- monoclinic Ba4Ag2N in No. 11: PET-OMAD-S (machine-learned potential) average volume per atom 38 Å3/atom
- trigonal Zr3Re8Al in No. 156: r2SCAN meta-GGA average volume per atom 17 Å3/atom
- monoclinic BaCaC2O6 in No. 11: r2SCAN meta-GGA average volume per atom 13 Å3/atom; vs lab value: volume 13.32 Å³/atom (diffraction)
- Ba5Zn4Ga in P4/mmm: DFT (PBEsol) average volume per atom 32 Å3/atom
- monoclinic Au5Cu2 in No. 15: EAM (force field) average volume per atom 15 Å3/atom
- tetragonal HgAs2 in No. 98: r2SCAN meta-GGA average volume per atom 26 Å3/atom
- rhombohedral InBiSe2 in No. 166: DFT (PBEsol) average volume per atom 27 Å3/atom
- MnRuIrGe in F-43m: r2SCAN+rVV10 average volume per atom 14 Å3/atom